Simulation summary

Crystal  Space group  Case  Theory  Remark  Result  experimental value
orthorhombic CsLiCdTeSe  C2221  -  HSE06 hybrid DFT  -  highest Gamma-point phonon wavenumber of the calculated cell 308.5 cm⁻¹; excess enthalpy over a mechanical mixture of I-4m2 CsLiCdTe2 and I-4m2 CsLiCdSe2 7.827 meV per atom  -
rock-salt gallium nitride  -  -  PET-OMAD-S+D3(BJ) (machine-learned potential)  -  average lattice thermal conductivity at 300 K 14.43 W/mK; average κ_L at 300 K (isotopically pure) 14.54 W/mK  GaN (hexagonal, P63mc): thermal conductivity 210 W/(m K)
rhombohedral Na2LiAc3Sb3H3  R32  -  HSE06 hybrid DFT  doubtful: it includes the strain energy of another functional's geometry  excess enthalpy over a mechanical mixture of P3m1 LiAcSbH and P3m1 NaAcSbH 1.889 meV per atom  -
CaTiN2  I-42d  -  GGA-PBEsol  -  static k value 18  -
monoclinic seleninyl fluoride  P21/m  -  PBEsol+D3  doubtful: it relaxed to a cell whose proportions differ from the given one's by over 8%  calculated VBM–CBM gap 2.8 eV  -
hexagonal ZnZr3  P-6m2  -  r2SCAN meta-GGA  -  ΔE_f 0.0 eV/atom  -
monoclinic CuInPd  P21/m  -  GGA-PBEsol  -  density 10.31 g/cm³; ⟨d_NN⟩ 2.665 angstrom; length of lattice vector a 3.671 angstrom; lattice parameter b 4.056 angstrom; c-axis lattice parameter 6.421 angstrom; β (conventional cell) 106.5 °  -
monoclinic Cu2HgIn2Se5  Cm  -  MACE-MPA-0+D3(BJ) (machine-learned potential)  -  atomic volume 25 Å³/atom  -
monoclinic Rb2HfBr4I2  C2/m  uniaxially strained by +2.4% along [010]  PET-OMat-S (machine-learned potential)  -  atomic volume 42 Å³/atom  -
monoclinic ordered Zr0.5Ti0.5O2  C2  -3% (001) biaxial strain  rigid-ion Morse (force field)  -  atomic volume 13 Å³/atom  -
cubic LiAg3TiS4  P-43m  -  r2SCAN meta-GGA  -  ΔE_f -0.8 eV/atom  -
trigonal BaMgO2  P3121  -  GGA-PBEsol  -  static k value 13  -
rhombohedral ordered Mg0.2Cd0.8S0.6Te0.4  R3m  -  r2SCAN meta-GGA  -  atomic volume 29 Å³/atom  -
orthorhombic Pt2NiGe  Fmmm  -  r2SCAN meta-GGA  doubtful  λ_ep 0.118; electron mean free path λ (300 K) 11.17 nm  -
monoclinic GeBrI  C2/m  -  DD-RSH-CAM  -  calculated direct band gap 3.068 eV  -
orthorhombic ordered MoTa0.5Nb0.5C2  Pmmm  -  BEEF-vdW  -  density of states within about 0.2 eV of the Fermi energy 0.499 states/eV per atom  -
PbO2  Pnnm  -  CAM-B3LYP  -  atomic volume 14 Å³/atom  PbO2 (P42/mnm): volume 13.88 Å³/atom (diffraction)
tetragonal KAgC2  P4/mmm  -0.75% (110) biaxial strain  HISS  -  lowest zone-centre optic mode frequency (negative when imaginary) 69.22 cm⁻¹  -
OsHBr6  C2/m  at 8 GPa  r2SCAN+D3(BJ)  -  length of lattice vector a 5.929 angstrom; lattice parameter b 10.21 angstrom; c-axis lattice parameter 5.946 angstrom; density 6.643 g/cm³; ⟨d_NN⟩ 2.129 angstrom; minimum first-shell coordination distance d_min of Os 2.405 angstrom  -
tetradymite Bi2Te2S  -  uniaxially strained by -1% along [11-20]  r2SCAN+rVV10  -  c-axis lattice parameter 30.57 angstrom; density 7.383 g/cm³; ⟨d_NN⟩ 3.011 angstrom; minimum first-shell coordination distance d_min of Te 3.027 angstrom; maximum first-shell bond length around tellurium 3.031 angstrom; avg. transverse strain ε_T 0.327 %  unstrained Bi2Te2S (tetradymite, R-3m): a = 4.238, c = 29.589 Å, density 7.5 g/cm³ (natural mineral)
monoclinic Hf2TiNbN4  P2/m  -  HSE06 hybrid DFT  -  ΔE_f -1.6 eV/atom  -
trigonal KCdSbCl6  P312  -  PBEsol+D3(BJ)  -  atomic volume 28 Å³/atom  -
tetragonal MgW2Si2  P4/mbm  -  PET-OMat-S (machine-learned potential)  -  bulk modulus B 173 GPa  -
rhombohedral Ba4N2FCl  R-3m  -  PBEsol0  -  bulk modulus B 51 GPa  -